## trigonal CrVZrN3 (space group P3m1)
DFT (PBEsol) results
density of states within about 0.2 eV of the Fermi energy: 0.475 states/eV per atom
spin polarisation of the electronic states near the Fermi level: -3.18 %
maximum site-projected spin moment: 2.047 μ_B

## rock-salt InP (space group Fm-3m)
r2SCAN meta-GGA results
average volume per atom: 20.7 Å³/atom
measured: InP (F-43m): volume 25.27 Å³/atom (diffraction)